First-principles data

HSE gives BaIrSiO₆ in P312, no. 149 (+2.25% shear strain between [0001] and [11-20]) (remark: doubtful) a calculated energy gap of 0.9 eV.

HSE gives Mg₂GdAg in I4/mmm, no. 139 (at 4.5 GPa) a calculated energy gap of 0.0 eV.

HSE06+D3 gives H₆SeSBr₂ in R3m, no. 160 (+0.5% biaxial strain in the (0001) plane) a calculated energy gap of 5.5 eV.

r²SCAN gives SnSi6C2Ge5 in R3m (at 6 GPa) a calculated energy gap of 0.0 eV.

HSE gives In₄GaP₃As₂ in Cm, no. 8 a calculated energy gap of 1.1 eV.

HISS gives AlMo₅ in Cmmm, no. 65 a calculated energy gap of 0.0 eV.

r²SCAN gives tungsten bronze K₂LaNb₅O₁₅ (-2.4% biaxial strain in the (001) plane) a calculated energy gap of 2.4 eV.

r2SCAN+D4 predicts that Cu₃AsS₄ in P-43m, no. 215 (+3% uniaxial strain along [001]) has a calculated energy gap of 0.0 eV. In experiments on unstrained Cu3AsS4 (Pmn21), the band gap is 1.24 eV.

r²SCAN predicts that CsRbF4 in I41/amd has a calculated energy gap of 0.6 eV.

B3PW91 predicts that HfHgS2 in R-3m has a calculated energy gap of 1.1 eV.

HSE predicts that LaCoGaSi in Cmcm (on the lattice of LaPtGaSi) has a calculated energy gap of 0.0 eV.

HSE gives LiCrS₂ in P-3m1, no. 164 (remark: not the ground state) a calculated energy gap of 2.4 eV.

GW (G₀W₀@HSE06) predicts that Bi2Sb4O8BrCl in I4/mmm has a calculated energy gap of 1.9 eV.

SOGGA gives SrNa₂SiTe₄ in I222, no. 23 a calculated energy gap of 1.0 eV.

HSE gives enargite-type copper selenophosphate (-1% biaxial strain in the (001) plane) a calculated energy gap of 1.2 eV. Experimentally, unstrained Cu3PSe4 (Pmn21) has a band gap of 1.35 eV (optical band gap).

HSE gives Mn₂GaS₄ in Fd-3m, no. 227 (remark: not the ground state) a calculated energy gap of 0.0 eV.

HSE predicts that AgCu₇ in Fm-3m, no. 225 has a calculated energy gap of 0.0 eV.

HSE predicts that NaCuIn₂Se₄ in Aem2, no. 39 has a calculated energy gap of 0.8 eV.

r2SCAN+D3(BJ) gives NbPt3S8 in P-3m1 (+3.6% biaxial strain in the (0001) plane, other dimensions held) a calculated energy gap of 0.0 eV.

N12 predicts that PbHg₄S₃Se₂ in C2/m, no. 12 (on the lattice of PbCd4S3Se2) has a calculated energy gap of 0.0 eV.

DFT-LDA predicts that Ni₅GaP in P4/mmm, no. 123 (+1% biaxial strain in the (100) plane) has a calculated energy gap of 0.0 eV.

TM predicts that cubic perovskite BaFeO₃ (+2.4% uniaxial strain along [001], other dimensions held) has a calculated energy gap of 0.0 eV.

TPSS predicts that Hf₃Zr₃RhSb₂ in P-62m, no. 189 has a calculated energy gap of 0.0 eV.

MS-PBEl gives Cd3Hg2SSe4 in R3m (+1% uniaxial strain along [0001]) a calculated energy gap of 0.0 eV.